First-principles data

| crystal | space group | system | method | remark | result | experiment |
|---|---|---|---|---|---|---|
| SnSi5 | P3m1 | on the lattice of GeSi5 | PBEsol | - | density of states within about 0.2 eV of the Fermi energy 0.116 states/eV per atom; isotropic shear modulus μ (Hill approximation) 41.74 GPa; Hill-averaged Young's modulus 111.1 GPa; elastic stiffness c11 164.6 GPa; elastic stiffness c12 90.91 GPa; elastic stiffness c13 69.40 GPa | - |
| PtNiSi2 | Pmc21 | +1.5% shear strain between [100] and [010] | PBE | - | density of states within about 0.2 eV of the Fermi energy 0.234 states/eV per atom | - |
| In₄PSb₃ | Cm, monoclinic | (010)-plane biaxial strain: +2.4%, cell clamped out of plane | PBEsol | - | average distance from each atom to its closest neighbor 2.729 Å; shortest bond length from In to its first coordination sphere 2.604 Å; maximum first-shell In–neighbour separation r_max 2.928 Å | - |
| mercuric telluride (HgTe) | P3₂21, trigonal | +1.5% isotropic strain within the (0001) plane | HSE06 | - | computed minimum direct energy gap 0.884 eV | unstrained HgTe (F-43m): band gap = 0.0 eV (300 K) |
| TaSiC₂ | P6₃mc, hexagonal | +2.25% isotropic strain within the (0001) plane | r²SCAN | - | density of states within about 0.2 eV of the Fermi energy 0.315 states/eV per atom | - |
| matlockite-type CaFBr | - | - | GW (G0W0@PBE) | - | computed band gap 7.67 eV | - |
| BiAlO₃ | P6₃/mmc, hexagonal | - | r²SCAN | - | CBM effective mass 0.29 m_0 | - |
| alpha-elemental tin | - | +0.8% axial strain in the [001] direction | PBE | - | average volume per atom 37.0 A^3/atom | unstrained Sn (Fd-3m): volume = 34.19 Å³/atom (diffraction) |
| Ba2OsGaO6 | Fm-3m | on the lattice of Sr2OsGaO6 | r2SCAN+D3(BJ) | - | net magnetization 0.30 μ_B/atom | - |
| NaHgFeF₆ | P321, trigonal | - | PBE+U | - | average volume per atom 14.7 A^3/atom | - |
| Pb₂HfZrO₆ | P4/mmm, tetragonal | - | PBEsol | - | E_form -2.51 eV/atom | - |
| Hf₃Mo₂CrN₆ | P3m1, trigonal | - | SevenNet-l3i5 (machine-learned potential) | not the ground state | minimum optical phonon frequency ω_min at the Γ point (imaginary modes negative) 42.39 cm^-1 | - |